Computed values

At the revPBE level, Cs2CdSn3Se8 (P212121) (remark: it relaxed far from the starting structure) shows a formation energy of -0.67 eV/atom. According to r²SCAN, mixed-valence perovskite CsAuCl3 has a lattice constant a of 7.456 Å and a lattice constant c of 10.979 Å. Experiment gives it a = 7.51, c = 10.89 Å (K7_6). At the GGA-PBE level, beta-LiAl shows a lattice constant a of 6.355 Å. In experiments on LiAl (Fd-3m), a = 6.37 Å (δ, cubic). At the revTPSS level, D024 TiPd3 (P63/mmc) shows a formation energy of -0.68 eV/atom. In the lab, it shows a formation enthalpy of -260 kJ/mol, or -0.6737 eV/atom (powder, direct synthesis calorimetry). According to HSE06, corrected for spin-orbit coupling, sodium tungsten oxide (Na2W2O7) (No. 64) has a formation energy of -2.16 eV/atom. In the lab, Na2W2O7 (Cmce) shows a formation enthalpy of -574.8 kcal/mol (298 K). At the DFT-LDA level, chalcopyrite CdSnAs2 shows a volume of 27.1 Å³/atom. At the B3LYP level, CsCl-type YRh shows a lattice constant a of 3.453 Å. In the lab, it shows a = 3.41 Å (CsCl type, 298 K). At the DFT-LDA level, BaTm2CuO5 (Pnma) shows an electronic permittivity of 8.67. According to HSE, cubanite (CuFe2S3) (remark: in its own antiferromagnetic order) has a net magnetic moment of 0.00 μB/atom. At the HSEsol level, EuAuSb (P63/mmc) shows a Debye temperature of 207 K. According to r2SCAN+rVV10, LiZnPO4 (No. 9) has a formation energy of -2.36 eV/atom. At the r2SCAN+D4 level, cubic SiP2O7 (No. 205) shows a highest phonon at Γ with LO-TO splitting of 1368 cm⁻¹.